DFT results

Compound  Space group  Case  experiment  Functional  Result
Ti$_{4}$MoCo$_{3}$  P4/mmm  -  -  DFT (r2SCAN)  volume per atom 13.8 Å³ per atom
Ti$_{2}$Nb$_{3}$Mo$_{4}$  P$\bar{3}$m1  (10$\bar{1}$0)-oriented surface  -  r2SCAN+rVV10  surface energy 3.03 J m⁻²
InNbO4  P2/c  -  volume 11.96 Å³/atom (diffraction)  r2SCANh  volume per atom 12.0 Å³ per atom
Y$_{4}$PtIn  F$\bar{4}$3m  (331)-oriented surface  -  DFT (r2SCAN)  surface energy 1.18 J m⁻²